[r²SCAN] LaCm3O6 (P3m1): largest atomic moment = 6.35 μB, magnetisation = 0.00 T, lead of parallel spins over the best other order = -23 meV per magnetic atom
[r²SCAN] vanadium dioxide (P4/nmm): largest atomic moment = 0.66 μB, magnetisation = 0.00 T, lead of parallel spins over the best other order = -43.1 meV per magnetic atom
[r²SCAN+rVV10] RbNi4S4 (Cmmm) (remark: the magnetic order is undecided): largest atomic moment = 1.07 μB, magnetisation = 0.00 T, size of the spin polarisation at Fermi level = 0.0 %, lead of parallel spins over the best other order = -3 meV per magnetic atom
[r²SCAN+rVV10] MnNi3P (P4/nmm): largest atomic moment = 3.41 μB, magnetisation = 0.00 T, size of the spin polarisation at Fermi level = 0.0 %, lead of parallel spins over the best other order = -29 meV per magnetic atom
[r²SCAN] U2ON2 (P3m1): largest atomic moment = 1.61 μB, magnetisation = 0.66 T, size of the spin polarisation at Fermi level = 100 %, lead of parallel spins over the best other order = 39 meV per magnetic atom
[r²SCAN+U] iron cobaltite (I4_1/amd): largest atomic moment = 3.73 μB, magnetisation = 0.32 T, size of the spin polarisation at Fermi level = 100 %, lead of parallel spins over the best other order = -179 meV per magnetic atom; vs expt.: Co2FeO4 (spinel, Fd-3m): saturation moment per atom 0.14 μB (0 K)
[r²SCAN+U] Ba3W2Mo2O12 (P-4m2): largest atomic moment = 1.64 μB, magnetisation = 0.00 T, lead of parallel spins over the best other order = -80.4 meV per magnetic atom
[r²SCAN] AgMn2FeSe4 (Pmn2_1): largest atomic moment = 4.19 μB, magnetisation = 0.30 T, lead of parallel spins over the best other order = -284 meV per magnetic atom
[PBE] nickel dichromate (P2_1): largest atomic moment = 1.42 μB, magnetisation = 0.00 T, lead of parallel spins over the best other order = -13 meV per magnetic atom
[r²SCAN+U] Ni3Fe3O8 (Cm): largest atomic moment = 3.99 μB, magnetisation = 1.58 T
[r²SCAN+rVV10] FeO (P4/nmm): largest atomic moment = 3.46 μB, magnetisation = 0.00 T, size of the spin polarisation at Fermi level = 0.0 %, lead of parallel spins over the best other order = -23 meV per magnetic atom; vs expt.: FeO (Fm-3m): ordered moment 4.03 μB (for Fe, for the composition Fe₀.₉₉O, at 8 K, by neutron diffraction, on a powder)
[r²SCAN] EuMnBi2 (I4/mmm): largest atomic moment = 6.91 μB, magnetisation = 0.00 T, size of the spin polarisation at Fermi level = 0.0 %, lead of parallel spins over the best other order = -118 meV per magnetic atom; vs expt.: ordered moment 7 μB (tetragonal layered AMnBi2 type, single crystal, for Eu, 1.4 K, pulsed-field magnetization)